Simulation summary

## Mn₃Co₆Ga₂Ge (No. 164), -3% uniaxial strain along [11-20]
DFT (PBE) results
remark: doubtful
mean density of states in a window of roughly ±0.4 eV centred on E_F: 0.533 states/eV per atom
spin polarization ratio near the Fermi energy: 62.11 %

## SnSiO4 (Pmma), at 6 GPa
r2SCAN meta-GGA results
longest O–neighbour distance in the first coordination sphere: 1.866 angstrom
ΔV/V_0: -4.715 %

## ordered SnS₁.₅Se₀.₅ (No. 46), +2% biaxial strain in the (001) plane
DFT (PBEsol) results
total energy per atom referenced to zero strain: 4.814 meV per atom
average in-plane normal stress (+ tensile, − compressive): 1.630 GPa

## Cd2SeTe (P3m1), +2.25% biaxial strain in the (0001) plane
HSE06@PBE results
calculated VBM–CBM gap: 0.86 eV

## ordered In₀.₄Al₀.₆P₀.₄As₀.₆ (No. 160), at 8 GPa
GFN1-xTB (tight binding) results
volume: 21.3 Å³/atom

## ScNiZn (No. 63)
r²SCAN+rVV10 results
mean density of states in a window of roughly ±0.2 eV centred on E_F: 0.563 states/eV per atom

## ordered In₀.₇₅Ga₀.₂₅P (No. 8), -0.75% biaxial strain in the (001) plane
r2SCAN meta-GGA results
calculated VBM–CBM gap: 0.90 eV
experiment: In0.75Ga0.25P (P63mc): band gap 1.6 eV (nanostructure, 10 K, photoluminescence assigned to band-to-band emission)

## tetragonal Zn₃P₂, -0.8% biaxial strain in the (001) plane
PET-OMAD-S (machine-learned potential) results
total energy per atom referenced to zero strain: 0.761 meV per atom
average in-plane normal stress (+ tensile, − compressive): -0.860 GPa

## MnFeCo₆ (No. 123)
DFT (PBE) results
mean density of states in a window of roughly ±0.2 eV centred on E_F: 1.455 states/eV per atom
spin polarization ratio near the Fermi energy: -19.96 %
largest local spin magnetic moment μ_spin: 2.547 μ_B

## Al5InN6 (P31m)
DFT (PBEsol) results
electron effective mass: 0.28 m_e

## 27R-SiC (R3m), -1.6% uniaxial strain along [11-20]
PET-MAD-S 1.6 (machine-learned potential) results
volume: 10.2 Å³/atom
experiment: unstrained SiC (27-layer polytype, R3m): volume 10.34 Å³/atom (diffraction)

## ordered Zr₀.₅Hf₀.₅N (No. 123)
MACE-MPA-0 (machine-learned potential) results
arithmetic mean of the Voigt and Reuss shear moduli: 124.4 GPa
isotropic Young's modulus in the Voigt–Reuss–Hill (VRH) scheme: 322.9 GPa
elastic stiffness coefficient c11: 418.9 GPa
elastic stiffness coefficient c12: 224.9 GPa
elastic stiffness coefficient c13: 151.0 GPa
elastic stiffness coefficient c33: 507.8 GPa

## Ca₂TiSnO₆ (No. 99)
revPBE results
remark: doubtful
electron effective mass: 0.71 m_e

## NbSeS (No. 164)
r²SCAN+D3(BJ) results
mean density of states in a window of roughly ±0.4 eV centred on E_F: 0.692 states/eV per atom

## SnGeSi4 (Imm2), -0.75% biaxial strain in the (001) plane
DFT (PBEsol) results
longest Sn–neighbour distance in the first coordination sphere: 2.544 angstrom
out-of-plane strain ε_⊥ for the (001) orientation: 0.616 %

## ordered InAl₀.₅Ga₀.₅S₃ (No. 146)
DFT (PBE) results
directional harmonic mean hole mass ⟨1/m_h*⟩⁻¹: 0.675 m_e